ErAgGe (P-62m): theory against experiment

Volume. Measurements give 20.01 Å³/atom (diffraction). Calculations give 20.06 Å³/atom with r2SCAN and 20.46 Å³/atom with PBE.